{"formula": "Nb1 Pt1 S3 Se1", "sg": "P3m1, No. 156", "xc": "rVV10", "formation energy [eV/atom]": -0.54}
{"formula": "As1 Cu1 S1", "sg": "P3̄m1, No. 164", "xc": "LDA", "formation energy [eV/atom]": -0.20, "expt.": "As1 Cu1 S1 (Pnma): formation enthalpy -64.3 kJ/mol, or -0.222 eV per atom (at 298 K, by electromotive force measurements)"}